DFT results

PET-OMat-S (machine-learned potential) run on Rb2KAsF6 (space group Fm-3m), +2.25% shear strain between [001] and [110] (remark: doubtful: this method may have relaxed the cell to another structure than the given one) finished: strain energy per atom = -10.32 meV/atom, shear stress = -0.010 GPa
DFT-PBE run on La3Sc2InN6 (space group P3m1) finished: conduction-band effective mass = 0.57 m_e
SCAN run on SnSi3C2Ge2 (space group P3m1) finished: density of states within about 0.2 eV of the Fermi energy = 0.174 states/eV per atom
DFT (LDA) run on Nb2CP MAX phase finished: density of states within about 0.2 eV of the Fermi energy = 0.314 states/eV per atom
DFT-PBEsol run on LiNb2O5 (space group Cmmm), +2.25% uniaxial strain along [010], other dimensions held finished: density of states within about 0.2 eV of the Fermi energy = 0.222 states/eV per atom, strain energy per atom = 5.448 meV/atom, σ_uniaxial (tensile > 0) = 6.241 GPa
optB88-vdW run on MgZnO2 (space group P3m1), +1.5% biaxial strain in the (0001) plane (remark: without LO-TO splitting) finished: highest phonon wavenumber at q = 0 (without LO–TO splitting) = 521 cm-1
PBE+D3(BJ) run on VPtSSe3 (space group P3m1) finished: density of states within about 0.2 eV of the Fermi energy = 0.463 states/eV per atom, near-E_F spin polarization = 76.57 %, maximum site-projected spin moment = 1.348 μB
SevenNet-0 (machine-learned potential) run on LiBGeO4 (space group I-4), -1.2% biaxial strain in the (001) plane (remark: without LO-TO splitting) finished: highest phonon wavenumber at q = 0 (without LO–TO splitting) = 865 cm-1
DFT (LDA) run on indium trifluoride (InF3) (space group P-3m1), at 12 GPa (remark: doubtful) finished: lowest optical-branch frequency at the BZ center (negative for an imaginary mode) = 162.4 cm-1
DFT (r2SCAN) run on Ga4PSb3 (space group Pmm2), on the lattice of In4PSb3 finished: compression modulus = 18 GPa
PET-MAD-S 1.6 (machine-learned potential) run on PbSi3Ge4 (space group P3m1) finished: E_form = 0.1 eV/atom
GFN1-xTB (tight binding) run on carbon (C) (space group R-3m), -3% biaxial strain in the (0001) plane, other dimensions held finished: strain energy per atom = 78.91 meV/atom, average in-plane stress (σ_xx + σ_yy)/2 (tensile > 0) = -51.95 GPa
RPBE run on LaAuCoGe2 (space group I-4m2) finished: magnetic moment = 0.3 μB/atom
MS2 run on γ-copper monobromide finished: average volume per atom = 23 Å3/atom; vs observed: volume = 23.09 Å³/atom (diffraction)
GW (G0W0@PBE) run on wurtzite tin monocarbide (space group P63mc) finished: theoretical VBM–CBM gap = 1.3 eV
DFT (LDA) run on MgTiO3 (space group Cm) finished: E_form = -3.1 eV/atom; vs observed: MgTiO3 (R-3): formation enthalpy = -1570 kJ/mol (298 K, Kubaschewski's thermochemical tables)